Task: estimate the LDA result for MnCo (Pm-3m).
Answer: theoretical band gap 0.00 eV

Q: What does PBE0@PBE give for a nanosheet of epsilon-indium monoselenide (3-layer)?
A: The theoretical band gap is 1.88 eV.
When InSe (P-6m2) is measured, the optical gap is 1.9 eV (film, 2 layers, 300 K, photoluminescence).

Task: estimate the r2SCAN result for the trigonal tellurium(10-11) surface (P3121) (11.6 Å thick).
Answer: theoretical band gap 0.00 eV
When bulk Te (hexagonal, P3121) is measured, the band gap is 0.34 eV.

Task: estimate the RPBE result for PdCuSn2 (Pnnm).
Answer: theoretical band gap 0.00 eV

Q: What does PBE give for the cobalt diphosphide(010) surface (P21/c) (11.1 Å thick) (remark: doubtful: the gap is so narrow that the bands may be crossed or inverted)?
A: The theoretical band gap is 0.12 eV.
In experiments on bulk CoP2 (P21/c), the band gap is 0.34 eV (powder, temperature dependence of resistivity).

Q: What does r²SCAN+SOC give for the Au2InSb(100) surface (P21/m) (11.2 Å thick)?
A: The theoretical band gap is 0.00 eV.

Task: estimate the r2SCAN result for a nanosheet of ZrPtSe2Te2.
Answer: theoretical band gap 0.42 eV

Q: What does r2SCAN give for the (100) surface of ZrO2 (C2/m) (19.0 Å film)?
A: The theoretical band gap is 4.83 eV.
Measurements on ZrO2 (phase not stated) find a band gap of 5.8 eV (gate oxide).

Task: estimate the HSE06 result for the BiSbSe3(100) surface (Pnma) (5.8 Å thick).
Answer: theoretical band gap 1.48 eV

Task: estimate the r2SCAN result for the holmium bismuthide(001) surface (Fm-3m) (6.3 Å thick).
Answer: theoretical band gap 0.00 eV
As measured, bulk HoBi (Fm-3m) has a band gap of 0 eV (metallic, no gap).

Q: What does vdW-DF give for the AgBiS(010) surface (Pnma) (8.8 Å thick)?
A: The theoretical band gap is 0.00 eV.

Task: estimate the HSE06@PBE result for diamond cubic Si (Fd-3m).
Answer: theoretical band gap 1.13 eV
In the lab, it shows a band gap of 1.12 eV (cubic, 298 K).

Task: estimate the rev-vdW-DF2 result for the ScCd3(0001) surface (P63/mmc) (7.2 Å thick).
Answer: theoretical band gap 0.00 eV

Task: estimate the HSE03 result for a nanosheet of nickel bromide (R-3m) (2-layer).
Answer: theoretical band gap 3.00 eV
In the lab, NiBr2 (R-3m) shows a band gap of 3.4 eV (film, 1 layer, 6 K, constant-current STS).

Q: What does rVV10 give for a nanosheet of β-lead(II) oxide (Pbcm) (1-layer)?
A: The theoretical band gap is 2.53 eV.
Measurements on bulk PbO (β-PbO massicot, orthorhombic, Pbcm) find a band gap of 2.7 eV.

Q: What does r²SCAN+D3(BJ) give for a nanosheet of monoclinic germanium phosphide (1-layer)?
A: The theoretical band gap is 1.99 eV.
As measured, bulk GeP (C2/m) has a band gap of 0.9 eV.

Task: estimate the HSE06 result for the CaZn2P2(11-20) surface (P-3m1) (8.0 Å thick).
Answer: theoretical band gap 2.01 eV

Task: estimate the LDA result for the zinc-blende ZnS(110) surface (11.4 Å thick).
Answer: theoretical band gap 2.26 eV
Measurements on bulk ZnS (sphalerite, F-43m) find a band gap of 3.6 eV.

Task: estimate the HSEsol result for the ordered Ga0.5In0.5Sb(11-20) surface (P3m1) (9.1 Å thick).
Answer: theoretical band gap 1.44 eV
Experiment gives bulk Ga0.5In0.5Sb (alloy, F-43m) a band gap of 0.43 eV.

Task: estimate the PBE result for the InGaPSb(11-20) surface (R3m) (8.6 Å thick).
Answer: theoretical band gap 0.85 eV

Q: What does HSEsol give for CaZnCd2O4 (P-42m)?
A: The theoretical band gap is 2.12 eV.

Q: What does PBEsol give for a nanosheet of ordered W0.5Mo0.5Te2 (C2/m) (2-layer)?
A: The theoretical band gap is 0.97 eV.

Task: estimate the r²SCAN+rVV10 result for HfZr2S6 (P-3m1).
Answer: theoretical band gap 0.20 eV

Task: estimate the HSEsol result for LaSbOSe2 (P4/nmm) (remark: doubtful: the step to a band edge, which was taken from another method's bands, may not hold here).
Answer: theoretical band gap 0.23 eV
Measurements on LaSbOSe2 (P4/nmm) find a band gap of 1.0 eV (powder, diffuse reflectance).

Task: estimate the LDA result for tungsten digermanide (I4/mmm).
Answer: theoretical band gap 0.00 eV

Task: estimate the r2SCAN result for the CaBe2As2(11-20) surface (P-3m1) (7.7 Å thick).
Answer: theoretical band gap 1.71 eV

Task: estimate the HSE06 result for the cuprite cuprous oxide(111) surface (9.7 Å thick).
Answer: theoretical band gap 1.92 eV
Experiment gives bulk Cu2O (Pn-3m) a band gap of 2.1 eV (298 K).

Task: estimate the HSE06 result for InBiPCl (R3m).
Answer: theoretical band gap 0.00 eV

Q: What does PBE0 give for SbI3F8 (P-1)?
A: The theoretical band gap is 3.49 eV.

Q: What does PBEsol give for MnFeCo2P2 (Pmn21)?
A: The theoretical band gap is 0.00 eV.

Task: estimate the HSE06@PBE result for the (110) surface of SrCa2F6 (Immm) (6.5 Å film).
Answer: theoretical band gap 8.41 eV

Q: What does WC+SOC give for platinum (Fm-3m)?
A: The theoretical band gap is 0.00 eV.
When it is measured, the band gap is 0 eV (a metal, no gap).